Task: estimate the PBE+D3 result for Heusler Co2MnSi.
Answer: ΔE_f -0.5 eV/atom
Experimentally, it has a formation enthalpy of -169 kJ/mol (at 298 K, by direct synthesis calorimetry).

Task: estimate the r2SCAN+rVV10, corrected for spin-orbit coupling result for natrotantite (Na2Ta4O11).
Answer: ΔE_f -3.0 eV/atom